Calculated properties

Formula	Symmetry	System	Theory	Remark	Result	measured
α-TiAu	-	tin on the titanium site, 1 out of 16	PET-MAD-S 1.6 (machine-learned potential)	-	ΔE$_{sub}$ 0.9 eV	-
ScAgSe$_{2}$	P$\bar{3}$m1	-	DFT-LDA	-	theoretical band-gap energy 0.5 eV	-
CaPtAl (10$\bar{1}$0)	P$\bar{6}$2m	film 11.8 angstroms in thickness	MS1	doubtful: it includes the strain energy of another functional's geometry	surface energy 1.1 J/m2	-
monoclinic zirconium oxide	-	tungsten on the zirconium site, 1 out of 8	DFT (PBEsol)	doubtful: differences from other cells or methods may come from unequal k-meshes, smearings or other settings	highest spin magnetic moment among all atomic sites 0.916 Bohr magnetons	-
SnB$_{2}$O$_{3}$F$_{2}$	P31m	-	r2SCAN+rVV10	-	theoretical largest spacing between adjacent energy levels near the Fermi level 4.993 eV; theoretical ε(lowest unoccupied) − ε(highest occupied) 4.993 eV	band gap 5.1 eV (powder, UV-vis reflectance)
LiCu$_{2}$AgO$_{4}$	Pmm2	-	PBEsol+DMFT	-	largest paramagnetic-state d-shell local moment at long times 0.651 Bohr magnetons; maximum equal-time d-shell moment 0.911 Bohr magnetons; QP mass enhancement 3.320	-
BaSiP$_{2}$O$_{8}$	C2/m	-	vdW-DF-cx	-	theoretical largest spacing between adjacent energy levels near the Fermi level 5.583 eV; theoretical ε(lowest unoccupied) − ε(highest occupied) 5.583 eV	-
SrTcO$_{3}$	Imma	-	DFT (r2SCAN)	-	lattice parameter a 5.553 Å; lattice parameter b 7.855 Å; unit-cell parameter c 5.578 Å	-